DFT results

Experimentally, unstrained ScS (Fm-3m) has a volume of 17.23 Å³/atom (diffraction).
Task: estimate the HSE06 result for rock salt ScS (Fm-3m) (-2.25% uniaxial strain parallel to [001]).
Answer: volume 17.1 Å³ per atom

Experimentally, HgSe (F-43m) has a volume of 27.98 Å³/atom (diffraction).
Task: estimate the r2SCAN result for zinc blende HgSe.
Answer: volume 29.7 Å³ per atom